Simulation summary

MoVS2Se2 (space group P-6m2), -0.75% biaxial strain in the (0001) plane | PBE+rVV10L | density of states within about 0.2 eV of the Fermi level: 0.445 states/eV per atom | spin polarisation near the Fermi level: -38.78 % | largest spin moment on one atom: 0.636 μB
cubic intermetallic CuPdNiGa (space group No. 216), at 5 GPa | DFT (PBE) | density of states within about 0.2 eV of the Fermi level: 0.530 states/eV per atom | mean Fermi velocity: 5.618 10⁵ m/s
rhombohedral cadmium manganese tin oxide CdMn2SnO6 (space group No. 146), lattice parameters set to CoMn2SnO6 values | BLYP | density of states within about 0.2 eV of the Fermi level: 0.378 states/eV per atom | spin polarisation near the Fermi level: 88.41 % | largest spin moment on one atom: 3.611 μB
orthorhombic rhenium boride Re3B (space group No. 63), at 12 GPa | rSCAN | density of states within about 0.2 eV of the Fermi level: 0.526 states/eV per atom
fluorite-type platinum dialuminide, -2% (001) biaxial strain | DFT (PBE) | density of states within about 0.2 eV of the Fermi level: 0.397 states/eV per atom | mean Fermi velocity: 9.727 10⁵ m/s | energy relative to the unstrained cell: 6.387 meV/atom | mean in-plane stress, positive in tension: -2.725 GPa
triclinic AgAsCl4 (space group No. 2), lattice parameters set to AgSbCl4 values | vdW-DF-C09 | density of states within about 0.2 eV of the Fermi level: 0.771 states/eV per atom
orthorhombic intermetallic IrCoNi2Al4 (space group No. 47) | DFT (PBE) | density of states within about 0.2 eV of the Fermi level: 0.449 states/eV per atom
cubic yttrium phosphide (YP) (space group No. 225) | PW91 | density of states within about 0.2 eV of the Fermi level: 0.104 states/eV per atom
trigonal GeSn5 (space group No. 156) | LAK | density of states within about 0.2 eV of the Fermi level: 0.038 states/eV per atom
hexagonal zirconium hafnium nitride ZrHfN2 (space group No. 187), lattice parameters set to ZrTiN2 values | revPBE | density of states within about 0.2 eV of the Fermi level: 0.227 states/eV per atom
monoclinic Hf2ZrSe3Te3 (space group No. 8), uniaxial strain ∥ [010]: -2% | PBE+D3(BJ) | density of states within about 0.2 eV of the Fermi level: 0.228 states/eV per atom | energy relative to the unstrained cell: 2.638 meV/atom | uniaxial stress, positive in tension: -1.565 GPa
Sr2Y2CP2 (space group P-6m2) | DFT (PBE) | density of states within about 0.2 eV of the Fermi level: 0.205 states/eV per atom
theta-dinickel silicide, at 10 GPa | PBEsol+SOC (remark: doubtful: the average over energy may be far from the value at the Fermi level itself, and can even change the other way) | density of states within about 0.2 eV of the Fermi level: 0.550 states/eV per atom
rhombohedral zirconium titanium nitride Zr2Ti3N5 (space group No. 166) | DFT (PBE) | density of states within about 0.2 eV of the Fermi level: 0.393 states/eV per atom
rhombohedral Ga4SeTe5 (space group No. 166) | optB88-vdW | density of states within about 0.2 eV of the Fermi level: 0.412 states/eV per atom
W (space group Im-3m), -0.75% biaxial strain in the (110) plane | PW91 | density of states within about 0.2 eV of the Fermi level: 0.474 states/eV per atom | mean Fermi velocity: 8.127 10⁵ m/s | energy relative to the unstrained cell: 2.975 meV/atom | mean in-plane stress, positive in tension: -3.937 GPa
trigonal GaAlCO (space group No. 156), at 10 GPa | DFT-LDA (remark: doubtful: the average over energy may be far from the value at the Fermi level itself, and can even change the other way) | density of states within about 0.2 eV of the Fermi level: 0.116 states/eV per atom
trigonal zirconium titanium vanadium nitride ZrTiVN3 (space group No. 156), -1% (11-20) biaxial strain | WC | density of states within about 0.2 eV of the Fermi level: 0.485 states/eV per atom
TaVP2 (space group P4/mmm) | WC (remark: not the ground state) | density of states within about 0.2 eV of the Fermi level: 0.944 states/eV per atom | mean Fermi velocity: 3.698 10⁵ m/s | spin polarisation near the Fermi level: 32.62 % | largest spin moment on one atom: 0.952 μB
Mn2SiGe (space group P21), +3.38% shear strain between [100] and [010] | DFT (PBE) | density of states within about 0.2 eV of the Fermi level: 0.709 states/eV per atom | spin polarisation near the Fermi level: -39.78 % | largest spin moment on one atom: 1.159 μB | energy relative to the unstrained cell: 5.499 meV/atom | shear stress: 4.163 GPa
SnSeTe (space group P3m1), -2.25% uniaxial strain along [1-100], other dimensions held | PBE+D3(BJ) | density of states within about 0.2 eV of the Fermi level: 0.495 states/eV per atom | mean Fermi velocity: 7.021 10⁵ m/s | energy relative to the unstrained cell: 3.745 meV/atom | uniaxial stress, positive in tension: -1.987 GPa
Ni6BSi2 (space group P-62m), +0.5% biaxial strain in the (0001) plane | rSCAN | density of states within about 0.2 eV of the Fermi level: 0.441 states/eV per atom
rhombohedral Ti3V2CN4 (space group No. 166), uniaxial strain ∥ [11-20]: -1.2% | DFT (PBEsol) | density of states within about 0.2 eV of the Fermi level: 0.469 states/eV per atom
tetragonal manganese distannide (MnSn2) (space group No. 140) | DFT (PBE) | density of states within about 0.2 eV of the Fermi level: 0.550 states/eV per atom | spin polarisation near the Fermi level: -25.28 % | largest spin moment on one atom: 2.348 μB; vs experiment: ordered moment = 2.33 μB (for Mn, neutron diffraction)